Computed values

rev-vdW-DF2 run on rhombohedral WS₂, +1.5% shear strain between [1-100] and [11-20] (remark: doubtful: two programs disagree under rev-vdW-DF2) finished: lattice thermal conductivity along the c axis at 300 K = 3.208 W/(m K) [experimental value: unstrained WS2 (P63/mmc): thermal conductivity = 1.7 W/(m K) (along c, 295 K)]
HISS run on V₂CuSi [P4/mmm], on the lattice of V2CuAl finished: calculated band gap = 0.00 eV